With DFT-HSE06, we obtain for Sr2SiP4 in I-42d a calculated Eg (direct) of 1.57 eV.
With DFT-r2SCAN, we obtain for ThBi in Cmcm a ΔHf of -0.67 eV/atom.
In the lab, Ba3MgTa2O9 (P-3m1) shows a density of 7.636 g/cm³ (1:2 ordered hexagonal perovskite, theoretical density from lattice parameters). Calculations on 1:2 ordered perovskite barium magnesium tantalate with r2SCAN+rVV10 yield a ρ of 7.69 g cm⁻³, a signed distance to the hull of all other phases (positive above) of -81 meV/atom and a crystal binding energy relative to isolated atoms of 6.77 eV/atom.
With DFT-r2SCAN, we obtain for YMgNi in Cmcm a solar absorptance αs (flat surface) of 35 %, a plasmonic quality factor −ε1/ε2 at 633 nm of 0.50, a power reflection coefficient at 633 nm of 65 %, a visible light transmission (VLT) at 10 nm film thickness of 25 %, a polarization contrast in reflectance at 633 nm of 2 points and a mean interband contribution to Im ε between 800 and 2500 nm of 35.5.
Calculations on RbAg3Se2 in C2/m with DFT-HSE06 yield a calculated energy gap of 0.82 eV.
Calculations on CaTh2N2H4 in Imm2 with DFT-r2SCAN yield a net magnetic moment μ of 0.00 Bohr magnetons per atom.
Calculations on LiCu2P in P-3m1 with DFT-r2SCAN yield a ρ of 5.29 g cm⁻³, a signed distance to the hull of all other phases (positive above) of 45 meV/atom, a crystal binding energy relative to isolated atoms of 3.52 eV/atom and a density of states at the Fermi level of 0.10 per eV per atom.
With DFT-HSE06, we obtain for CaNd3ON3 in P4/mmm (remark: 4f levels left out) a calculated energy gap of 0.75 eV.
With DFT-r2SCAN, we obtain for Nd2TiO2S3 in C2/m a ρ of 4.87 g cm⁻³.
Calculations on Li2Mg2In in P4/mbm with DFT-r2SCAN yield a ρ of 2.95 g cm⁻³, a crystal binding energy relative to isolated atoms of 1.89 eV/atom and a density of states at the Fermi level of 0.254 per eV per atom.
With DFT-PBE, we obtain for AuGeAs in P213 a net magnetic moment μ of 0.00 Bohr magnetons per atom.
Calculations on WCoP2 in P63/mmc with DFT-r2SCAN yield a r2SCAN plasma frequency of 4.47 eV, a ρ(300 K) for 8 nm × 8 nm wire from r2SCAN of 27.4 uOhm cm, a r2SCAN electron-phonon resistivity at 77 K in the Ziman approximation of 3.25 uOhm cm, a phonon-limited temperature coefficient of resistivity α (r2SCAN, 300 K) of 0.39 % per K, an electron transport lifetime τtr at 300 K (Drude model, r2SCAN) of 9.3 fs and a r2SCAN electrical resistivity anisotropy ratio (max/min) of 1.63.
Calculations on Y2PBr2 in P-3m1 with DFT-r2SCAN yield an intrinsic (phonon-limited) resistivity along the easy transport direction at 300 K of 21.63 uOhm cm, a resistivity anisotropy ρ_max/ρ_min of 89.98, a r2SCAN electron-phonon resistivity at 77 K in the Ziman approximation of 4.96 uOhm cm, a phonon-limited temperature coefficient of resistivity α (r2SCAN, 300 K) of 0.367 % per K, an electron transport lifetime τtr at 300 K (Drude model, r2SCAN) of 14.0 fs and a r2SCAN plasma frequency of 3.29 eV.
Calculations on LaIr2Si2 in I4/mmm with DFT-PBEsol yield an electrical resistivity of a square nanowire 8 nm wide at 300 K of 20.7 uOhm cm.
With DFT-r2SCAN, we obtain for LiTe2 in P-3m1 a minimum plasma frequency over polarization directions of 4.11 eV, a solar absorptance αs (flat surface) of 30 %, a plasmonic quality factor −ε1/ε2 at 250 nm of 0.00, a power reflection coefficient at 250 nm of 10 %, a visible light transmission (VLT) at 10 nm film thickness of 23 % and a polarization contrast in reflectance at 250 nm of 10 points.
Experimentally, HgAl2S4 (I-4) has a volume of 22.07 Å³/atom (diffraction). With DFT-HSE06, we obtain for spinel HgAl2S4 an average volume per atom of 19.5 Å³ per atom.